DFT results

crystal  symmetry  system  method  remark  result  measured
SiGe5P8  Pm  -  MACE-MPA-0 (machine-learned potential)  -  volume per atom 22.6 Å³ per atom  -
ZrO2  P42/nmc  -1.2% biaxial strain in the (110) plane  GW (G0W0@PBE)  -  calculated Eg^dir 5.511 eV  ZrO2 (tetragonal, P42/nmc): smallest direct gap 5.87 eV (film, nanostructure, 5 nm layers in Al2O3 nanolaminate, Al2O3 absorption subtracted, optical transmission and reflection)
Ti3CN2  P21/m  -1% biaxial strain in the (001) plane  PET-OMat-S (machine-learned potential)  -  energy difference ΔE with respect to the unstrained lattice 3.323 meV atom⁻¹; average in-plane stress (tensile positive) -5.506 GPa  -
AgScBr4  P2/m  -2.4% uniaxial strain along [001], other dimensions held  PBE+D3(BJ)  -  hole eff. mass (directional harmonic avg.) 1.008 m_0; energy difference ΔE with respect to the unstrained lattice 1.786 meV atom⁻¹; axial stress under uniaxial loading (tensile positive) -0.793 GPa  -
LiNbO3-type nickel(II) titanate  -  +2% biaxial strain in the (0001) plane, other dimensions held  r2SCAN  -  magnetic moment per atom 0.00 Bohr magnetons per atom  unstrained NiTiO3 (R-3): saturation moment per atom 0.446 μB (in a saturating field, 1.5 K, pulsed-field magnetisation)
Ti2CaBaO6  Pmm2  -  r2SCAN  doubtful: it includes the strain energy of another functional's geometry  ΔHf -3.42 eV/atom  -
FeSi2  P4/mmm  +1.5% uniaxial strain along [100], other dimensions held  PET-OMat-S (machine-learned potential)  -  energy difference ΔE with respect to the unstrained lattice 2.545 meV atom⁻¹; axial stress under uniaxial loading (tensile positive) 4.277 GPa  -
Pt3Gd2Ge2  Pbam  -  PBE+U  -  highest spin magnetic moment among all atomic sites 6.890 μ_B  -
AgCrS2  R3m  +2% uniaxial strain along [0001]  HSE03  -  calculated energy band gap 1.44 eV  -
ordered Ge0.25Si0.75O2  P3m1  -  rigid-ion Morse (force field)  -  volume per atom 17.9 Å³ per atom  -
Bi3SbTe6  -  sheet, +1.6% biaxial strain in its plane  HSE06@PBE  -  calculated Eg^dir 1.482 eV  -
wurtzite ZnS  P63mc  -0.75% biaxial strain in the (10-10) plane  PBEsol+D3  -  CBM effective mass 0.18 m_0  unstrained ZnS (P63mc): electron mass 0.28 m_e (experimental value quoted from Madelung's 1992 compilation)
ordered Hf1.5Zr0.5N  Amm2  at 5 GPa  PET-OMat-S (machine-learned potential)  -  volume per atom 15.3 Å³ per atom  -
Mo2TaN3  P6_3/mmc  -  PET-MAD-S 1.6 (machine-learned potential)  -  volume per atom 10.3 Å³ per atom  -
wurtzite gallium phosphide  P6_3mc  +1.5% uniaxial strain along [1-100], other dimensions held  PBE  -  calculated energy band gap 1.30 eV  GaP (wurtzite, P63mc): band gap 2.13 eV (nanostructure, 4 K)
Co7Nb3W3  R3m  -  PET-OMat-S (machine-learned potential)  without LO-TO splitting  top zone-centre optical mode 350 cm⁻¹  -
PtPdSi  P63/mmc  on the lattice of PtNiSi  PBE  -  average nearest-neighbour interatomic distance 2.438 angstrom; average of the 3 shortest interatomic distances from the Pd site 2.309 angstrom  -
palladium(II) oxide  Fm-3m  -  r2SCAN  -  calculated energy band gap 0.00 eV  PdO (P42/mmc): optical gap 0.6 eV (298 K, diffuse reflectance)
B2 sodium chloride  Pm-3m  -  LDA  -  total energy with respect to the NaCl-type structure 129.4 meV atom⁻¹  -
CuAl2  P-3m1  +1% biaxial strain in the (0001) plane  PBEsol  -  density of states within about 0.2 eV of the Fermi energy 0.232 states/eV per atom; ⟨vF⟩ 10.29 10⁵ m/s; average in-plane stress (tensile positive) 1.933 GPa  -
PtMoS4  P-6m2  -  PBEsol  doubtful: it includes the strain energy of another functional's geometry  ΔHf -0.43 eV/atom  -
Pb2SeTe  R-3m  -  PET-MAD-S 1.6 (machine-learned potential)  -  ΔHf -0.60 eV/atom  -
aluminium fluoride  Pm-3m  -2% biaxial strain in the (001) plane  PET-MAD-S 1.6 (machine-learned potential)  -  volume per atom 11.2 Å³ per atom  unstrained AlF3 (R-3c): volume 10.92 Å³/atom (diffraction)
IrHf2TaO8  Cmm2  -  LDA  -  calculated Eg^dir 0.728 eV  -
SnSi2Ge3  Imm2  -  RPBE  doubtful: the gap is so narrow that the bands may be inverted  CBM effective mass 0.13 m_0  -
Ta2NbN3  P63/mmc  -  PBE  -  density of states within about 0.4 eV of the Fermi energy 0.269 states/eV per atom  -
NiCoTiSi6  P3m1  +1% uniaxial strain along [1-100]  PBEsol  doubtful: the average over energy may be far from the value at the Fermi level itself, and can even change the other way  density of states within about 0.2 eV of the Fermi energy 0.258 states/eV per atom  -
Ni6GeSi5  Pmm2  -  PBEsol  -  volume per atom 11.6 Å³ per atom  -
ordered AlP0.5As0.5  R3m  -  PBE0  -  calculated Eg^dir 3.638 eV  -
Ge2HfN4  Cc  +1% biaxial strain in the (100) plane  SevenNet-0 (machine-learned potential)  -  volume per atom 12.3 Å³ per atom  -
RuNbBa2O6  Fm-3m  -  SevenNet-l3i5 (machine-learned potential)  -  Hill shear modulus 71.47 GPa; Young's modulus (Voigt–Reuss–Hill average) 187.4 GPa; elastic stiffness c11 276.7 GPa; elastic stiffness c12 110.0 GPa; elastic stiffness c44 64.50 GPa; νH 0.311  -
Pb3Si3C4Ge2  P3m1  -  LDA  doubtful: it includes the strain energy of another functional's geometry  ΔHf 0.73 eV/atom  -